Computed values

In experiments on Bi2Fe4O9 (Pbam), the bulk modulus is 74 GPa (X-ray diffraction in a diamond anvil cell). mullite-type Bi2Fe4O9 was studied in r²SCAN+U, where its bulk modulus equals 89 GPa.

Within r²SCAN+U, inverse spinel CoGa2O4 (Imma) is found to have an electrons per atom (filled shells, Co 3d) of 7.2, a band centre from the valence band top (filled shells, Co 3d) of -2.47 eV, an electrons per atom (filled shells, Ga 4s) of 0.5, a band centre from the valence band top (filled shells, Ga 4s) of -6.93 eV, an electrons per atom (filled shells, Ga 4p) of 0.7 and a band centre from the valence band top (filled shells, Ga 4p) of -4.91 eV.

Within r²SCAN+U, alpha-Na3UO4 is found to have a sizes of spin moments (with spin-orbit coupling, U) of 0.81 μB.

C2H12F6N2Si (C2/c) was studied in r²SCAN+rVV10, where its volume equals 9 Å³ per atom.

Within r2SCAN, Ti2MnPt (P4/mmm) is found to have a nearest neighbours (Ti–Mn) of 2.71 Å and a nearest neighbours (Ti–Pt) of 2.71 Å.

Within r²SCAN+SOC, Cr(NH3)2F3 (C2/m) is found to have a magnetic anisotropy constant of 0.044 MJ/m³ and a magnetic anisotropy energy of 0.027 meV per magnetic atom.

Cd1 F6 Rb1 V1 (Imma) was studied in r²SCAN+U, where its volume equals 16 Å³ per atom.

Within r²SCAN+rVV10, Hg2 P4 Sr3 (C2/m) is found to have an energy of formation of -0.9 eV per atom.

Within HSE06, Cl9 K3 Mn2 Sr1 (P-3m1) is found to have a calculated band gap of 5.4 eV.

Si1 Sn1 Te3 (P-31m) was studied in r²SCAN+rVV10, where its energy of formation equals -0.2 eV per atom.

Within HSE06, Br8 K2 Na1 Pa1 (P2/m) is found to have a calculated band gap of 2.2 eV.

Na3Sr2MoO6 (C2/m) was studied in HSE06, where its calculated band gap equals 1.8 eV.

Within r2SCAN, Co1 Sn1 Zr1 (P-62m) is found to have an interband ε2 (3 eV) of 19 and an interband ε2 (5 eV) of 11.

Cl12 Cs3 Sn4 (Im-3m) was studied in r²SCAN+rVV10, where its states at the Fermi level per eV per atom of its element (Sn 5s) equals 0.22, its states at the Fermi level per eV per atom of its element (Sn 5p) equals 0.067 and its states at the Fermi level per eV per atom of its element (Cl 3p) equals 0.089.

HfMnCo2Ir2Al2 (P-4m2) was studied in r2SCAN, where its states at Fermi level with spin-orbit coupling equals 0.18 per eV per atom and its cohesive energy with spin-orbit coupling equals 5.55 eV/atom.

Ca2Ag2IrO6 (C2/m) was studied in r²SCAN shifted to the HSE06 gap, where its refractive index at long wavelengths equals 2.33, its electronic permittivity equals 5.43, its refractive index at 589 nm equals 2.41, its birefringence at long wavelengths equals 0.161, its birefringence at 589 nm equals 0.364 and its onset of direct absorption at 1 per μm equals 1.49 eV.